Crystal  Symmetry  Case  Theory  Valence band maximum below the vacuum level [eV]  experiment
GaAl₂PAs₂  P3m1, trigonal  (112̄0) surface, t_film = 4.0 Å  DFT-PBEsol  5.61  -
PtS₂  P3̄m1, trigonal  free-standing 2D crystal, 1 monolayer  DFT-PBEsol  6.18  -
MgGeO₃  C2/m, monoclinic  (001) surface, t_film = 11.8 Å  DFT (LDA)  7.33  -
zinc blende CdSe  F4̄3m, cubic  (110) surface, t_film = 8.6 Å  DFT (LDA)  5.90  CdSe (phase not stated): ionisation energy = 6.62 eV (single crystal, (110) face, 1x1 surface)
α-cristobalite GeO₂  P4₁2₁2, tetragonal  (100) surface, t_film = 5.0 Å  DFT-PBE  8.21  -
ordered GeS₀.₅Se₀.₅  P2₁/m, monoclinic  free-standing 2D crystal, 2-layer slab  DFT-PBE  4.64  GeS0.5Se0.5 (alloy, Pnma): ionisation energy = 5.6 eV (XPS)
ordered MgBr₁.₅Cl₀.₅  -  free-standing 2D crystal  HSE06@PBE  7.53  -
Cs2TeI6  Fm-3m  (111) surface, 13.4 Å film  DFT-PBE  5.77  -